tetragonal SmSb2O4Cl (P4/mmm)
functional: HSE06
volume: 15.9 Å³ per atom

PtTe2 (P-3m1), -1% biaxial strain in the (0001) plane
functional: r2SCAN
remark: doubtful
volume: 26.1 Å³ per atom
measured: unstrained PtTe2 (P-3m1): volume 24.43 Å³/atom (diffraction)